- CsCl-type TiRe, (211) facet: DFT (r2SCAN) surface energy 3.10 J/m²
- La2 O5 Sn2 (No. 11): PET-MAD, harmonic, on a structure that the potential relaxed and DFT didn't lowest optical phonon at Γ (negative if imaginary) by a learned potential 70 cm⁻¹, highest phonon at Γ without the LO shift by a learned potential 569 cm⁻¹, lowest phonon among the waves that double the cell (negative if imaginary) by a learned potential 41 cm⁻¹, most imaginary phonon (negative, or 0 if there is none) by a learned potential 0 cm⁻¹, top of the phonon spectrum by a learned potential 613 cm⁻¹, mean phonon frequency by a learned potential 251 cm⁻¹
- LiAlCl4 (P21/c): PBE0 volume 29.8 Å³ per atom
- spinel Co2SiO4: r²SCAN+U volume 9.7 Å³ per atom; vs measured: Co2SiO4 (Pnma): volume = 10.51 Å³/atom (2 K, diffraction)
- Ge3 N5 Y1 (No. 33): DFT (r2SCAN) density 5.20 g/cm³, cohesive energy 4.92 eV/atom
- In1 Mo3 N5 (No. 156): DFT (r2SCAN) magnetic moment 0.00 μB per atom
- Ni3 O6 W1 (No. 146): r²SCAN+U magnetic moment 0.00 μB per atom
- O1 S1 Te1 (No. 61): r²SCAN+rVV10 density 4.77 g/cm³, energy above competing phases 147 meV/atom, cohesive energy 3.27 eV/atom
- O1 Se1 Zr1 (No. 198): r²SCAN+rVV10 bulk modulus 137 GPa
- KSrTaTcO6 (Cmmm): DFT (r2SCAN) largest atomic moment 1.48 μB, magnetisation 0.00 T, lead of parallel spins over the best other order -326 meV per magnetic atom
- C2 Hf2 N1 Ta1 (No. 186): DFT (r2SCAN) shear modulus 193 GPa, Young's modulus 473 GPa
- WCo3 (P-6m2), (11-22) surface: DFT (r2SCAN) surface energy 2.20 J/m²